compound, symmetry, method, theoretical smallest direct gap [eV], expt.
WSSe, Cm, vdW-DF-cx, 1.389, "WSSe (alloy, P63/mmc): optical gap 1.77 eV (1 layer, micro-photoluminescence peak)"